When zinc-blende AlP [F-43m] (at 1.5 GPa) is calculated with optB86b-vdW, the calculated lowest direct band-gap energy E_dir is 3.342 eV. In experiments on AlP (F-43m) at ambient pressure, the smallest direct gap is 3.62 eV (experimental value from Madelung's handbook). When wurtzite AlN [P63mc] (+2% biaxial strain in the (0001) plane) is calculated with GW (G0W0@PBE), the calculated lowest direct band-gap energy E_dir is 5.302 eV. Measurements on unstrained AlN (wurtzite, P63mc) find a band gap of 6.28 eV (300 K).